{"compound": "HfZr7", "space_group": "Immm, No. 71", "method": "r²SCAN", "volume [Å³/atom]": 23.1}
{"compound": "indium(I) tetrafluoroborate (InBF4)", "space_group": "Pnma, No. 62", "method": "DD-RSH-CAM with spin-orbit coupling", "calculated band gap [eV]": 7.00}
{"compound": "Zr4In2N", "space_group": "I41/amd, No. 141", "system": "(001) slab", "method": "r²SCAN", "remark": "on (001), N next to Zr, H to In and Zr", "barrier to splitting adsorbed NH3 in r2SCAN [eV]": 1.32, "barrier to splitting gaseous NH3 in r2SCAN [eV]": 0.09, "transition-state energy for splitting NH3 in r2SCAN [eV]": 0.089}
{"compound": "indium arsenide (InAs)", "experiment": "band gap = 0.41 eV (12 K, photoluminescence)", "method": "G0W0@r²SCAN", "calculated band gap by G0W0 [eV]": 0.34}
{"compound": "Ti4ZnN2", "space_group": "Cmcm, No. 63", "method": "r²SCAN", "surface energy of the lowest termination of the easiest face [J/m²]": 1.91, "work function of the lowest termination of the easiest face [eV]": 3.80}
{"compound": "Sc5GaS4", "space_group": "I4/m", "method": "r²SCAN", "bulk modulus [GPa]": 95}
{"compound": "Mg2HgCdSe4", "space_group": "Pmn21", "method": "r²SCAN+rVV10", "net magnetic moment [μB/atom]": 0.00}
{"compound": "KNaLaTaO5", "space_group": "P4/nmm, No. 129", "method": "r²SCAN", "shear modulus [GPa]": 39, "Young's modulus [GPa]": 100}
{"compound": "Pd3Se4", "space_group": "R-3m, No. 166", "method": "vdW-DF-cx", "formation energy [eV/atom]": -0.27}
{"compound": "TaNiTe2", "space_group": "Pmna", "method": "r²SCAN+rVV10", "shear modulus [GPa]": 20, "Young's modulus [GPa]": 53}
{"compound": "CuInCr4S8", "space_group": "F-43m", "method": "r²SCAN", "density [g/cm³]": 4.18, "energy above competing phases [meV/atom]": -42, "cohesive energy [eV/atom]": 4.11}
{"compound": "Sc2CoAgSn2", "space_group": "P3m1", "method": "r²SCAN+rVV10", "shear modulus [GPa]": 45, "Young's modulus [GPa]": 115}
{"compound": "Zn17MnW18N36", "space_group": "P-3m1", "method": "r²SCAN", "formation energy [eV/atom]": -0.42}
{"compound": "L12 ScPt3", "system": "(111) slab", "method": "the study of adsorption in HSE06 (starting from r²SCAN's structures)", "adsorption energy of CO by HSE06 [eV]": -2.012}
{"compound": "W2Al", "space_group": "P-3m1", "system": "(0001) surface", "method": "r²SCAN", "work function [eV]": 4.37}
{"compound": "Cs8In2O7", "space_group": "P21/c, No. 14", "method": "r²SCAN, harmonic", "lowest optical phonon at Γ (negative if imaginary) by r2SCAN [cm⁻¹]": 19, "highest phonon at Γ without the LO shift by r2SCAN [cm⁻¹]": 582, "lowest phonon among the waves that double the cell (negative if imaginary) by r2SCAN [cm⁻¹]": 11, "most imaginary phonon (negative, or 0 if there is none) by r2SCAN [cm⁻¹]": 0, "top of the phonon spectrum by r2SCAN [cm⁻¹]": 583, "mean phonon frequency by r2SCAN [cm⁻¹]": 165}
{"compound": "La5Sb3", "space_group": "P63/mcm, No. 193", "method": "r²SCAN+rVV10", "volume [Å³/atom]": 32.7}
{"compound": "Fe4Al3Si", "space_group": "I4/mmm, No. 139", "method": "r²SCAN", "formation energy [eV/atom]": -0.19}
{"compound": "Cu2VO3(PO4)", "space_group": "Cc", "method": "r²SCAN+U+rVV10", "largest atomic moment [μB]": 0.74, "magnetisation [T]": 0.00, "lead of parallel spins over the best other order [meV per magnetic atom]": -4}
{"compound": "Ag2InTe3", "space_group": "Imm2, No. 44", "method": "r²SCAN+rVV10", "bulk modulus [GPa]": 46}
{"compound": "Y2CoSn6", "space_group": "Cmmm, No. 65", "method": "r²SCAN", "shear modulus [GPa]": 44, "Young's modulus [GPa]": 110}
{"compound": "Sm4Cu5P7", "space_group": "I-42m, No. 121", "system": "(103) slab", "method": "r²SCAN+rVV10", "remark": "perhaps lowered by a distortion", "surface energy [J/m2]": 1.25}
{"compound": "Ag16Ga8B8Se31S", "space_group": "P1", "system": "(1-10) surface", "method": "r²SCAN", "surface energy [J/m2]": 0.29}
{"compound": "W3Al2Si4", "space_group": "C2", "system": "(001) surface", "method": "the study of adsorption in HSE06+D4 (starting from r²SCAN's structures)", "adsorption energy of O by HSE06+D4 [eV]": -1.36}
{"compound": "LaBi5O9", "space_group": "Cm, No. 8", "method": "r²SCAN+rVV10", "density [g/cm³]": 8.89, "energy above competing phases [meV/atom]": 73, "cohesive energy [eV/atom]": 4.54}
{"compound": "Lu16Bi15AuO48", "space_group": "R3, No. 146", "system": "(01-12) slab", "method": "r²SCAN", "surface energy [J/m2]": 0.69}
{"compound": "Ca3InSn3", "space_group": "P-1, No. 2", "method": "r²SCAN+rVV10", "shear modulus [GPa]": 21, "Young's modulus [GPa]": 55}
{"compound": "lead metatantalate (PbTa2O6)", "space_group": "Pnma, No. 62", "method": "HSE06", "calculated least direct gap [eV]": 3.97}
{"compound": "Sc4TeS2", "space_group": "Cmcm, No. 63", "method": "PBEsol", "bulk modulus [GPa]": 92}
{"compound": "ZrTa2C2", "space_group": "R-3m, No. 166", "system": "(0001) slab, sites: 2", "method": "the study of adsorption in the RPA (on RPBE's orbitals and structures)", "energy of CO on one atom less that at its best other site, in the RPA [eV]": 0.64}
{"compound": "MnTaNbO6", "space_group": "P21212", "method": "HSE06", "net magnetic moment [μB/atom]": 0.00}
{"compound": "Mn3Zn11", "space_group": "Cmmm, No. 65", "method": "r²SCAN", "largest atomic moment [μB]": 3.56, "magnetisation [T]": 0.00, "size of the spin polarisation at Fermi level [%]": 0.00, "lead of parallel spins over the best other order [meV per magnetic atom]": -34}